Simulation summary

MoRu [No. 187], (11-20) facet, film thickness 9.6 Å by rVV10 => density of states within about 0.2 eV of the Fermi level 1.026 states/eV per atom
InGa2P3 [Imm2] by GGA-PBEsol => volume 21.7 Å³/atom
Si5C2Ge2Sn [R3m], B substituting for C (site 1 of 2), 25% B by DFT-LDA => density of states within about 0.4 eV of the Fermi level 0.212 states/eV per atom
TiRuGe [No. 129] by GGA-PBE => density of states within about 0.2 eV of the Fermi level 0.447 states/eV per atom
GaAl2 [C2/m], (100) surface, 21.0 Å film by GGA-PBE => work function 4.06 eV
Si2GeC [No. 115] by DFT-LDA (remark: doubtful: the cell and its end members may not have kept one structure) => energy of mixing from SiC and SiGe in the F-43m structure 408.7 meV/atom
SnPtS2Se2 [No. 156], Bi_Se center (site 1 of 4), sublattice concentration 1/12 by PBE+D3(BJ) => substitution energy 0.82 eV
MgCdIn4S8 [F-43m] by r²SCAN => hole mass (harmonic mean over directions) 1.131 m_e
YbTlSSe [No. 160], Yb_Tl^0 center, 28-atom supercell, referenced to the pure elements by r²SCAN (remark: doubtful: it includes the strain energy of another functional's geometry) => defect formation energy -4.13 eV
SrZrO3 [No. 62] by GGA-PBEsol => volume 13.7 Å³/atom; vs lab value: volume 13.79 Å³/atom (diffraction)
C54-TiSi2, (001) facet, film thickness 10.6 Å by optB86b-vdW => calculated band gap 0.00 eV; vs lab value: bulk TiSi2 (Fddd): band gap 0 eV (a metal, no gap)
Y2C, (11-20) surface slab, around 7 angstroms thick, outermost yttrium swapped out for lutetium by r2SCAN+rVV10 => density of states within about 0.2 eV of the Fermi level 0.666 states/eV per atom